ordered Ta₀.₇₅Nb₀.₂₅Co₂ (R3m, rhombohedral) (spin-restricted) was studied in PBEsol, where its lattice constant a equals 4.693 Å, its unit-cell edge length c equals 22.98 Å, its ρ equals 12.58 g/cc and its average nearest-neighbor distance ⟨dNN⟩ equals 2.473 Å.

Cr₄MoZr (P-3m1, trigonal) was studied in PBE, where its lattice constant a equals 4.934 Å and its unit-cell edge length c equals 8.035 Å.

Within rev-vdW-DF2, W2S3Te (P3m1) (-0.5% uniaxial strain along [1-100]) is found to have a lattice constant a of 3.244 Å, a unit-cell edge length c of 12.83 Å, a ρ of 8.375 g/cc, an average nearest-neighbor distance ⟨dNN⟩ of 2.473 Å, a shortest Te nearest-neighbour distance of 2.714 Å and a longest Te bond length in the first coordination shell of 2.717 Å.

Within PBEsol, Hf₂SnSrO₆ (P4/mmm, tetragonal) (under an applied pressure of 4 GPa) is found to have a lattice constant a of 4.062 Å, a unit-cell edge length c of 8.130 Å, a ρ of 8.162 g/cc, an average nearest-neighbor distance ⟨dNN⟩ of 2.196 Å and a ⟨d⟩ from the Hf site to its 6 NNs of 2.032 Å.

Within PBE+D3(BJ), ordered In₀.₅Ga₀.₅Se (P6₃mc, hexagonal) is found to have a lattice constant a of 3.890 Å, a unit-cell edge length c of 16.38 Å, a ρ of 5.299 g/cc and an average nearest-neighbor distance ⟨dNN⟩ of 2.569 Å.

Within PBEsol, Al2PAs (P-4m2) is found to have a lattice constant a of 3.943 Å, a unit-cell edge length c of 11.14 Å, a ρ of 3.065 g/cc, an average nearest-neighbor distance ⟨dNN⟩ of 2.407 Å, a shortest P nearest-neighbour distance of 2.384 Å and a longest P bond length in the first coordination shell of 2.385 Å.

ordered Ba₀.₅Ca₀.₅Ga₂ (Pmmm, orthorhombic) was studied in PBE, where its lattice constant a equals 4.369 Å, its unit-cell edge length b equals 4.843 Å, its unit-cell edge length c equals 7.568 Å, its ρ equals 4.732 g/cc and its average nearest-neighbor distance ⟨dNN⟩ equals 2.820 Å.

face-centered cubic gold was studied in PBE, where its lattice constant a equals 4.156 Å, its ρ equals 18.23 g/cc and its average nearest-neighbor distance ⟨dNN⟩ equals 2.939 Å. In experiments on it, a = 4.07 Å (fcc, 298 K) and the density is 19.32 g/cm³ (ccp, 293 K).

Within PBE, ordered PbSe₀.₅Te₀.₅ (P4/mmm, tetragonal) is found to have a lattice constant a of 4.532 Å, a unit-cell edge length c of 6.408 Å, a ρ of 7.835 g/cc, an average nearest-neighbor distance ⟨dNN⟩ of 3.204 Å, a shortest Se nearest-neighbour distance of 3.204 Å and a longest Se bond length in the first coordination shell of 3.205 Å.

Within PBEsol, ZrHfCN (R3m, rhombohedral) is found to have a lattice constant a of 3.241 Å, a unit-cell edge length c of 15.89 Å, a ρ of 10.20 g/cc and an average nearest-neighbor distance ⟨dNN⟩ of 2.281 Å.

Within rVV10, ordered W₀.₅Mo₀.₅O₃ (Pmc2₁, orthorhombic) (-0.5% strain applied along the [010] axis) is found to have a lattice constant a of 3.750 Å, a unit-cell edge length b of 3.856 Å, a unit-cell edge length c of 14.22 Å, a ρ of 6.071 g/cc, an average nearest-neighbor distance ⟨dNN⟩ of 1.792 Å and a shortest Mo nearest-neighbour distance of 1.685 Å.

Within LDA, HfSnSiO₆ (P2, monoclinic) (-1.5% strain applied along the [010] axis) is found to have a lattice constant a of 5.597 Å, a unit-cell edge length b of 6.186 Å, a unit-cell edge length c of 5.693 Å, a ρ of 3.967 g/cc, an average nearest-neighbor distance ⟨dNN⟩ of 1.749 Å and a shortest O nearest-neighbour distance of 1.617 Å.

CoNiGeSi (P21) (+3% uniaxial strain along [010]) was studied in PBEsol, where its lattice constant a equals 4.473 Å, its unit-cell edge length b equals 4.633 Å, its unit-cell edge length c equals 4.476 Å, its ρ equals 7.817 g/cc, its average nearest-neighbor distance ⟨dNN⟩ equals 2.344 Å and its shortest Ge nearest-neighbour distance equals 2.364 Å.

Within r²SCAN, LaPbAlNbO6 (F-43m) (-1% biaxial strain in the (111) plane) is found to have a lattice constant a of 7.831 Å, a ρ of 7.775 g/cc, an average nearest-neighbor distance ⟨dNN⟩ of 2.073 Å, a shortest Nb nearest-neighbour distance of 2.013 Å, a longest Nb bond length in the first coordination shell of 2.028 Å and an εzz (z normal to the (111) plane) of 1.314 %.

NaMoO2 (R-3m) (+2.4% biaxial strain in the (0001) plane) was studied in PBEsol, where its lattice constant a equals 2.894 Å, its unit-cell edge length c equals 17.48 Å, its ρ equals 5.930 g/cc, its average nearest-neighbor distance ⟨dNN⟩ equals 2.177 Å, its shortest O nearest-neighbour distance equals 2.135 Å and its longest O bond length in the first coordination shell equals 2.302 Å. As measured, unstrained NaMoO2 (α-NaFeO2 type, R-3m) has a = 2.92, c = 17.12 Å.

Within r²SCAN, hexagonal rhenium diboride (under an applied pressure of 8 GPa) is found to have a lattice constant a of 2.883 Å, a unit-cell edge length c of 7.433 Å, a ρ of 12.90 g/cc, an average nearest-neighbor distance ⟨dNN⟩ of 1.945 Å, a shortest Re nearest-neighbour distance of 2.214 Å and a longest Re bond length in the first coordination shell of 2.242 Å. In experiments on ReB2 (P63/mmc) at ambient pressure, a = 2.9, c = 7.478 Å (diffraction). In experiments on ReB2 (hexagonal, P63/mmc) at ambient pressure, the density is 12.68 g/cm³ (theoretical density from lattice).

Within PBE, Bi₃Au₃Ba₂O₈ (R32, rhombohedral) is found to have a lattice constant a of 9.220 Å, a unit-cell edge length c of 11.34 Å, a ρ of 9.669 g/cc and an average nearest-neighbor distance ⟨dNN⟩ of 2.338 Å.

Within PBE, WTa₅C₆ (Cmmm, orthorhombic) is found to have a lattice constant a of 4.456 Å, a unit-cell edge length b of 13.39 Å, a unit-cell edge length c of 4.457 Å, a ρ of 14.49 g/cc, an average nearest-neighbor distance ⟨dNN⟩ of 2.223 Å and a shortest W nearest-neighbour distance of 2.228 Å.

CrFeRbF₆ (Imma, orthorhombic) was studied in PBE+U, where its lattice constant a equals 7.318 Å, its unit-cell edge length b equals 7.518 Å and its unit-cell edge length c equals 10.62 Å.

Within PBE, GeSc₂Se₂Te₂ (Imm2, orthorhombic) is found to have a lattice constant a of 5.651 Å, a unit-cell edge length b of 5.809 Å, a unit-cell edge length c of 11.37 Å, a ρ of 5.121 g/cc, an average nearest-neighbor distance ⟨dNN⟩ of 2.715 Å and a shortest Ge nearest-neighbour distance of 2.625 Å.

ordered NiSi₀.₂₅Ge₀.₇₅ (Pm, monoclinic) (-2% strain applied along the [010] axis) was studied in r²SCAN, where its lattice constant a equals 5.332 Å, its unit-cell edge length b equals 3.327 Å, its unit-cell edge length c equals 5.806 Å, its ρ equals 7.751 g/cc, its average nearest-neighbor distance ⟨dNN⟩ equals 2.311 Å and its shortest Ge nearest-neighbour distance equals 2.319 Å.

Ta3WO8 (Immm) (at 20 GPa) was studied in PBEsol, where its lattice constant a equals 5.500 Å, its unit-cell edge length b equals 6.866 Å, its unit-cell edge length c equals 6.884 Å, its ρ equals 10.92 g/cc and its average nearest-neighbor distance ⟨dNN⟩ equals 1.954 Å.

Within PBE+D3(BJ), WTaS₂Te₂ (P-6m2, hexagonal) is found to have a lattice constant a of 3.375 Å, a unit-cell edge length c of 12.87 Å, a ρ of 8.947 g/cc and an average nearest-neighbor distance ⟨dNN⟩ of 2.601 Å.

WMoN2 (Imm2) (+0.8% biaxial strain in the (010) plane) was studied in r²SCAN, where its lattice constant a equals 2.874 Å, its unit-cell edge length b equals 11.38 Å, its unit-cell edge length c equals 4.990 Å, its ρ equals 12.52 g/cc, its average nearest-neighbor distance ⟨dNN⟩ equals 2.166 Å and its shortest Mo nearest-neighbour distance equals 2.168 Å.

Within PBEsol, ordered Ga₀.₇₅Al₀.₂₅P₀.₇₅As₀.₂₅ (R3m, rhombohedral) is found to have a lattice constant a of 3.889 Å, a unit-cell edge length c of 38.12 Å, a ρ of 4.030 g/cc and an average nearest-neighbor distance ⟨dNN⟩ of 2.366 Å.

Cd₄CuP₃ (P-6m2, hexagonal) (under an applied pressure of 1 GPa) was studied in PBEsol, where its lattice constant a equals 4.579 Å, its unit-cell edge length c equals 8.547 Å, its ρ equals 6.484 g/cc and its average nearest-neighbor distance ⟨dNN⟩ equals 2.590 Å.

Zn₂La (Imma, orthorhombic) was studied in r²SCAN, where its lattice constant a equals 4.674 Å, its unit-cell edge length b equals 7.623 Å, its unit-cell edge length c equals 7.432 Å, its ρ equals 6.764 g/cc, its average nearest-neighbor distance ⟨dNN⟩ equals 2.795 Å and its shortest La nearest-neighbour distance equals 3.141 Å. Measurements on Zn2La (Imma) find a = 4.689, b = 7.638, c = 7.593 Å (diffraction, on the paper's own axes).

Within PBE, LaRu3Si2 (P6/mmm) (+3% uniaxial strain along [0001]) is found to have a lattice constant a of 5.627 Å, a unit-cell edge length c of 3.718 Å, a ρ of 8.117 g/cc, an average nearest-neighbor distance ⟨dNN⟩ of 2.599 Å, a shortest Si nearest-neighbour distance of 2.469 Å and a longest Si bond length in the first coordination shell of 2.469 Å. In experiments on unstrained LaRu3Si2 (P6/mmm), a = 5.676, c = 3.558 Å (powder XRD at room temperature).

Within r²SCAN, ordered Sn₀.₅Si₁.₅GeC (Pm, monoclinic) is found to have a lattice constant a of 4.934 Å, a unit-cell edge length b of 3.136 Å, a unit-cell edge length c of 8.082 Å, a ρ of 4.943 g/cc, an average nearest-neighbor distance ⟨dNN⟩ of 2.084 Å and a lattice parameter β (conventional cell) of 91.21 deg.

Within PBE, Ni₃Pd (R-3m, rhombohedral) (FM) is found to have a lattice constant a of 2.605 Å, a unit-cell edge length c of 49.79 Å, a ρ of 9.620 g/cc and an average nearest-neighbor distance ⟨dNN⟩ of 2.521 Å.

Within PBEsol, SnPtLa₂O₆ (R-3, rhombohedral) is found to have a lattice constant a of 5.941 Å, a unit-cell edge length c of 13.34 Å, a ρ of 8.399 g/cc and an average nearest-neighbor distance ⟨dNN⟩ of 2.151 Å.

Pt₂Ge (P6₃/mmc, hexagonal) (under an applied pressure of 10 GPa) was studied in PBEsol, where its lattice constant a equals 4.248 Å, its unit-cell edge length c equals 5.572 Å, its ρ equals 17.65 g/cc, its average nearest-neighbor distance ⟨dNN⟩ equals 2.564 Å, its shortest Ge nearest-neighbour distance equals 2.453 Å and its longest Ge bond length in the first coordination shell equals 2.453 Å.